crystal; symmetry; system; functional; formation energy [eV per atom]; experiment
V0.5Cr1.5WO6; P4_2/mnm; random substitutional alloy; r2SCAN+U; -2.34; -
1T-titanium(IV) selenide; -; -; r2SCAN+rVV10; -1.30; -
HfHSeI; R3m; -; r2SCAN+rVV10; -1.07; -
ScYC; P2_1/m; -; r2SCAN+rVV10; -0.48; -
Co0.5Rh0.5Al; Pm-3m; random substitutional alloy; r²SCAN; -0.83; -
orthorhombic yttrium tungstate; -; -; r²SCAN; -2.85; formation enthalpy = -4740 kJ/mol
RuSnFeO6; P4_2nm; -; r²SCAN; -1.47; -
GaSe; C2/m; -; r2SCAN+rVV10; -0.66; GaSe (phase not stated): formation enthalpy = -35 kcal/mol (298 K, combustion calorimetry)
Zr5Ge1.5Sb1.5; P6_3/mcm; random substitutional alloy; r²SCAN; -0.82; -
Gd2TiO5; Pnma; -; r²SCAN; -3.66; -
Nb3Te3S; P6_3/m; random substitutional alloy; r2SCAN+rVV10; -0.70; -
3R-molybdenum(IV) telluride; R3m; -; r2SCAN+rVV10; -0.30; MoTe2 (P21/m): formation enthalpy = -84 kJ/mol (powder, 298.15 K, quoted from O'Hare and Hope)